| Crystal | Symmetry | System | Theory | Result | expt. |
|---|---|---|---|---|---|
| CaBeSi | I41md | - | DFT (r2SCAN) | net spin moment 0.00 μB/atom | - |
| elpasolite FeKRb2F6 | - | - | PBE0 | formation energy per atom -2.88 eV atom⁻¹ | - |
| Nb2Sc3Li3C4 | R-3m | - | DFT (r2SCAN) | crystallographic density Dx 3.44 g/cm3; energy relative to competing phases 26 meV per atom; cohesive energy Ec 5.54 eV atom⁻¹; total DOS at the Fermi energy 0.30 per eV per atom | - |
| InBa2O2N | Cmc21 | compare: mixture | RPBE | volume calculated with the RPBE functional 19.99 Å^3/atom; ΔEf (RPBE) -1.390 eV atom⁻¹ | - |
| NaIO3 | Pnma | - | r2SCAN+rVV10 | mean atomic volume 14.3 Å^3/atom | volume = 14.94 Å³/atom (diffraction) |
| Co3S4 | P-3m1 | - | DFT (r2SCAN) | mean atomic volume 15.1 Å^3/atom | Co3S4 (Fd-3m): volume = 14.91 Å³/atom (diffraction) |
| Mn4SrCs2As4 | I4/mmm | - | r2SCAN+rVV10 | formation energy per atom -0.77 eV atom⁻¹ | - |
| Ba2Lu2O5 | Ima2 | - | hybrid DFT (HSE06) | computed smallest valence-to-conduction band separation at the same k-point 3.88 eV; crystallographic density Dx 7.28 g/cm3; energy relative to competing phases 29 meV per atom | - |